Within PBEsol, Hf9SW4 [P6_3/mmc, hexagonal] ((0001) in-plane biaxial strain of -1%) is found to have a near-Fermi-level density of states (DOS, window half-width ≈ 0.4 eV) of 0.834 states/eV per atom, a strain energy per atom of 2.654 meV atom⁻¹ and an average in-plane stress (tensile positive) of -2.066 GPa.
Within rev-vdW-DF2, ordered NbWS3.5Se0.5 [P3m1, trigonal] (+1.5% strain applied along the [1-100] axis) (remark: doubtful) is found to have a near-Fermi-level density of states (DOS, window half-width ≈ 0.4 eV) of 0.364 states/eV per atom.
Within PBEsol, Th2As2SeS [P21/m] (at 3 GPa) is found to have a near-Fermi-level density of states (DOS, window half-width ≈ 0.4 eV) of 0.389 states/eV per atom.
MoO3Pb [Pm-3m, cubic] (lattice fixed to that of PbBiO3) was studied in r²SCAN, where its near-Fermi-level density of states (DOS, window half-width ≈ 0.4 eV) equals 0.621 states/eV per atom.
Within LDA, LiMn2Se4 [Fd-3m, cubic] is found to have a near-Fermi-level density of states (DOS, window half-width ≈ 0.4 eV) of 0.592 states/eV per atom, a near-EF spin polarization of -4.86 % and a largest on-site spin moment of 3.073 μB.
Within LDA, Al5InN5Sb [P3m1, trigonal] is found to have a near-Fermi-level density of states (DOS, window half-width ≈ 0.4 eV) of 0.130 states/eV per atom.
IrNi6PdSi8 [Pm, monoclinic] was studied in LAK, where its near-Fermi-level density of states (DOS, window half-width ≈ 0.4 eV) equals 0.257 states/eV per atom.
BaMoP2O8 [C2/m] (+1% biaxial strain in the (001) plane) was studied in PBEsol (remark: doubtful), where its near-Fermi-level density of states (DOS, window half-width ≈ 0.4 eV) equals 0.239 states/eV per atom and its near-EF spin polarization equals 99.03 %.
ordered W0.6Mo0.4Si2 [Fmmm, orthorhombic] was studied in PBEsol, where its near-Fermi-level density of states (DOS, window half-width ≈ 0.4 eV) equals 0.123 states/eV per atom.
Within LDA, Hf5N6Nb [C2/m, monoclinic] (+1.5% biaxial strain in (001), no Poisson relaxation) is found to have a near-Fermi-level density of states (DOS, window half-width ≈ 0.4 eV) of 0.305 states/eV per atom.
Within GFN1-xTB (tight binding), C5Ge2Si6Sn [R3m, rhombohedral] is found to have a near-Fermi-level density of states (DOS, window half-width ≈ 0.4 eV) of 0.120 states/eV per atom.
Within SCAN, MnPtSb [P4_2/mmc, tetragonal] (remark: doubtful) is found to have a near-Fermi-level density of states (DOS, window half-width ≈ 0.4 eV) of 0.416 states/eV per atom.
W2Mo2SeTe7 [Pm] was studied in optB88-vdW, where its near-Fermi-level density of states (DOS, window half-width ≈ 0.4 eV) equals 0.326 states/eV per atom.
As measured, FeO4W (P2/c) has an ordered moment of 4.75 μB (for Fe, at 30 K, by neutron diffraction, on a powder). ferberite (FeO4W) (strained +2.25% in shear between [100] and [010]) was studied in PBEsol, where its near-Fermi-level density of states (DOS, window half-width ≈ 0.4 eV) equals 0.463 states/eV per atom, its near-EF spin polarization equals -99.52 %, its largest on-site spin moment equals 3.540 μB, its strain energy per atom equals 0.832 meV atom⁻¹ and its shear stress τ equals 1.161 GPa.
anti-NiAs-type NNb was studied in r²SCAN+rVV10, where its near-Fermi-level density of states (DOS, window half-width ≈ 0.4 eV) equals 0.296 states/eV per atom.
Within vdW-DF-C09, MoReS2Te2 [Imm2, orthorhombic] is found to have a near-Fermi-level density of states (DOS, window half-width ≈ 0.4 eV) of 0.409 states/eV per atom.
Within PBEsol, LaNi2Zn [P6_3/mmc, hexagonal] is found to have a near-Fermi-level density of states (DOS, window half-width ≈ 0.4 eV) of 0.625 states/eV per atom.
Within PBE, Ta4WZr2C7 [Cm] (on the lattice of Ta4WTi2C7) is found to have a near-Fermi-level density of states (DOS, window half-width ≈ 0.4 eV) of 0.288 states/eV per atom.
Within PBEsol, Pa3Sb4 [I-43d, cubic] (-0.5% strain applied along the [110] axis) is found to have a near-Fermi-level density of states (DOS, window half-width ≈ 0.4 eV) of 2.132 states/eV per atom, a strain energy per atom of 0.224 meV atom⁻¹ and an applied uniaxial stress (σ > 0 for tension) of -0.606 GPa.
Within rev-vdW-DF2, Mo2NbSe8W [P-6m2, hexagonal] (-1.5% strain applied along the [1-100] axis) is found to have a near-Fermi-level density of states (DOS, window half-width ≈ 0.4 eV) of 0.262 states/eV per atom.
Within r²SCAN, Co3NiRuSi10 [Imm2, orthorhombic] is found to have a near-Fermi-level density of states (DOS, window half-width ≈ 0.4 eV) of 0.334 states/eV per atom.
ordered Ga3.5Al0.5NSb3 [R3m, rhombohedral] was studied in PBE, where its near-Fermi-level density of states (DOS, window half-width ≈ 0.4 eV) equals 0.174 states/eV per atom.
Within PBE, AlO4Ti2 [Fd-3m, cubic] is found to have a near-Fermi-level density of states (DOS, window half-width ≈ 0.4 eV) of 0.495 states/eV per atom.
Cl2Co2O5Sr3 [I4/mmm, tetragonal] (+1.5% strain applied along the [110] axis) was studied in PBE+D3(BJ), where its near-Fermi-level density of states (DOS, window half-width ≈ 0.4 eV) equals 0.587 states/eV per atom, its near-EF spin polarization equals -67.48 %, its strain energy per atom equals 1.455 meV atom⁻¹ and its applied uniaxial stress (σ > 0 for tension) equals 1.635 GPa.
Within PBE, Mg2Mn2N [P4/mmm, tetragonal] is found to have a near-Fermi-level density of states (DOS, window half-width ≈ 0.4 eV) of 0.651 states/eV per atom and a largest on-site spin moment of 3.723 μB.
Mg14VGa [Amm2] was studied in PW91, where its near-Fermi-level density of states (DOS, window half-width ≈ 0.4 eV) equals 0.474 states/eV per atom, its near-EF spin polarization equals 8.67 % and its largest on-site spin moment equals 2.861 μB.
Within rev-vdW-DF2, CaLaC12 [P4/mmm] is found to have a near-Fermi-level density of states (DOS, window half-width ≈ 0.4 eV) of 0.648 states/eV per atom.
Within optB86b-vdW, NbSeTe [P3m1, trigonal] ((0001) in-plane biaxial strain of +1.5%) (remark: doubtful) is found to have a near-Fermi-level density of states (DOS, window half-width ≈ 0.4 eV) of 0.757 states/eV per atom.
Within PBEsol, CHfMo5N5 [P3m1, trigonal] is found to have a near-Fermi-level density of states (DOS, window half-width ≈ 0.4 eV) of 0.397 states/eV per atom.
Si3Ti3V2 [P6_3/mcm, hexagonal] was studied in revTPSS, where its near-Fermi-level density of states (DOS, window half-width ≈ 0.4 eV) equals 0.668 states/eV per atom.
Within SCAN, Fe8Hf3W [P3m1, trigonal] is found to have a near-Fermi-level density of states (DOS, window half-width ≈ 0.4 eV) of 0.747 states/eV per atom, a near-EF spin polarization of 7.34 % and a largest on-site spin moment of 2.436 μB.
ordered HfTa0.5Nb0.5C2 [Imma, orthorhombic] (62% unlike-species pairs, Imma ordering) was studied in SCAN, where its near-Fermi-level density of states (DOS, window half-width ≈ 0.4 eV) equals 0.273 states/eV per atom.